At the DFT (PBEsol) level, TiHf2CN2 (I4mm) (on the lattice of TiNb2CN2) shows a density of electronic states g(E) within roughly 0.2 eV on either side of the Fermi level of 0.289 states/eV per atom, an intraband plasma frequency ωp (isotropic average) of 6.337 eV, an intraband plasma energy for polarisation parallel to the basal plane of 6.775 eV, a Drude plasma energy ħω_p along the c axis of 5.354 eV, a direction-averaged ρλ of 9.344 10⁻¹⁶ Ω m² and a bulk resistivity × MFP, basal plane of 8.323 10⁻¹⁶ Ω m².
At the DFT (PBEsol) level, LiBa2NS (P4/mmm) shows a stiffness matrix element C33 of 89.32 GPa, a stiffness matrix element C44 of 20.11 GPa, a Poisson's ratio (Voigt–Reuss–Hill average) of 0.254, a longitudinal acoustic velocity (polycrystalline average) of 4.345 km/s, a transverse wave speed cT in a polycrystalline solid of 2.494 km/s and a θD from elastic constants of 289.3 K.
At the DFT (PBEsol) level, normal spinel magnesium orthotitanate shows an enthalpy of formation of -3.00 eV per atom. As measured, it has a formation enthalpy of -2163.3 kJ/mol (298 K).
According to PET-OMat-S (machine-learned potential), Rb2CuAuC4 (Pmmm) has a transverse wave speed cT in a polycrystalline solid of 1.866 km/s and a θD from elastic constants of 207.5 K.
According to LDA (VWN), Ti2Cu (Fmmm) has a density of electronic states g(E) within roughly 0.4 eV on either side of the Fermi level of 0.833 states/eV per atom.
At the r2SCAN+D3(BJ)-ATM level, hexagonal lutetium copper oxide (LuCuO2) (No. 194) shows a computed band-gap energy of 2.78 eV.
According to r2SCAN+rVV10, cubic iron tantalum fluoride (FeTaF6) (No. 225) (uniaxial ε_[001] = +2%, ε⊥ = 0) has a computed band-gap energy of 0.00 eV.
At the DFT (PBEsol) level, orthorhombic BeZn3S2TeSe (No. 38) shows a longitudinal acoustic velocity (polycrystalline average) of 4.891 km/s, a transverse wave speed cT in a polycrystalline solid of 2.665 km/s and a θD from elastic constants of 322.8 K.
At the WC level, rhombohedral LiLuC2O6 (No. 148) shows an electron effective mass m* of 0.99 m_e.
According to DFT (r2SCAN), trigonal lutetium yttrium oxide (Lu5YO9) (No. 157) has an atomic volume of 12.8 Å³ per atom.
According to DFT (LDA), orthorhombic SiO2 (silica) (No. 72) (-3.6% biaxial strain parallel to (010), zero out-of-plane strain) has a computed minimum vertical band gap of 5.839 eV. When unstrained SiO2 (P42/mnm) is measured, the optical gap is 8.75 eV (single crystal, 290 K, optical absorption threshold).
At the DFT (r2SCAN) level, rhombohedral rubidium potassium gold arsenide (RbK4AuAs2) (No. 166) shows an atomic volume of 32.4 Å³ per atom.
At the GW (G₀W₀@r2SCAN) level, tetragonal Na2TlPSe4 (No. 121) shows a computed minimum vertical band gap of 3.319 eV.
At the HISS level, trigonal magnesium lead sulfide (MgPb3S4) (No. 156) (remark: without LO-TO splitting) shows a highest phonon wavenumber at q = 0 (without LO–TO splitting) of 360 cm-1.
According to DFT (r2SCAN), trigonal ordered ZnS0.875Se0.125 (No. 156) has an enthalpy of formation of -0.97 eV per atom.
At the SevenNet-0 (machine-learned potential) level, La2IrCuC (P4/mmm) shows an enthalpy of formation of -0.32 eV per atom.
According to WC, tetragonal Ca-Zr-Ir-Al compound CaZrIr2Al (No. 119) has an atomic volume of 19.9 Å³ per atom.
At the DFT (r2SCAN) level, AuIn2Pd2Sb (R-3m) shows an enthalpy of formation of -0.37 eV per atom.
According to Stillinger-Weber (force field), trigonal ZnTe (zinc telluride) (No. 156) has an atomic volume of 28.4 Å³ per atom. Experiment gives ZnTe (F-43m) a volume of 28.08 Å³/atom (diffraction).
At the DFT (r2SCAN) level, hexagonal Zr-Cu-Sn compound ZrCuSn (No. 187) (remark: doubtful) shows a basal-plane resistivity due to electron-phonon scattering at room temperature of 153.3 micro-ohm cm, an e-ph resistivity at room temperature (I ∥ c) of 107.7 micro-ohm cm, an electron-phonon mass enhancement parameter λ of 0.503 and an electron mean free path at room temperature of 4.685 nm.
According to DFT (PBEsol), rhombohedral calcium aluminum titanium oxide (CaAl2TiO6) (No. 148) has a lowest zone-center optical phonon frequency (negative if imaginary) of 141.8 cm-1, a direction-averaged optical dielectric constant of 3.742, a lattice thermal conductivity at room temperature, averaged over x, y and z of 7.977 W/m-K, a κL perpendicular to c at room temperature of 9.810 W/m-K, a directionally averaged lattice thermal conductivity at room temperature without isotope scattering of 8.026 W/m-K and a directionally averaged long-wavelength refractive index of 1.934.
At the DFT (PBEsol) level, trigonal La3As2Bi (No. 164) (lattice parameters set to Y3As2Bi values) shows a density of electronic states g(E) within roughly 0.2 eV on either side of the Fermi level of 0.271 states/eV per atom.
At the hybrid DFT (HSE06) level, cubic vanadium selenide (V3Se) (No. 223) shows a computed band-gap energy of 0.00 eV.
At the SevenNet-l3i5 (machine-learned potential) level, trigonal Ac2O3 (actinium oxide) (No. 164) shows an atomic volume of 18.5 Å³ per atom. In experiments on it, the volume is 18.16 Å³/atom (diffraction).